| compound | symmetry | case | functional | remark | result | observed |
|---|---|---|---|---|---|---|
| wurtzite GaN | P63mc | +1% biaxial strain in the (0001) plane | r2SCAN | - | hole effective mass m_h* harmonically averaged over directions 0.427 m_0; strain energy per atom 3.124 meV/atom; mean biaxial stress (tension positive) 4.333 GPa | unstrained GaN (wurtzite, P63mc): hole mass 0.8 m_e (approximate) |
| trigonal TaMoS2Se2 | P3m1, No. 156 | at 1.5 GPa | PBE+D3(BJ) | - | cell volume per atom 18.8 Å³/atom | - |
| monoclinic Pt2NiCu3 | Cm, No. 8 | - | PBEsol | - | unit cell dimension a 13.27 angstrom; b 2.667 angstrom; c-axis lattice parameter 4.439 angstrom; density 14.14 g/cm3; mean nearest-neighbour (NN) spacing 2.541 angstrom; lattice angle β of the conventional cell 107.0 deg | - |
| orthorhombic KScTi2O6 | Amm2, No. 38 | - | LDA | - | average electron effective mass 4.84 m_0 | - |
| tetragonal NaLaSn2O6 | I-42m, No. 121 | - | PBE | doubtful | hole effective mass m_h* harmonically averaged over directions 1.561 m_0 | - |
| monoclinic In3P2As | Cc, No. 9 | -1% uniaxial strain along [001] | PBEsol | - | computed VBM–CBM gap 0.20 eV | - |
| cubic Mg2Cd | Fm-3m, No. 225 | - | PBEsol | doubtful | cell volume per atom 24.7 Å³/atom | - |
| Cr3Si | Pm-3n | - | PBEsol | - | cell volume per atom 11.1 Å³/atom | volume 11.81 Å³/atom (diffraction) |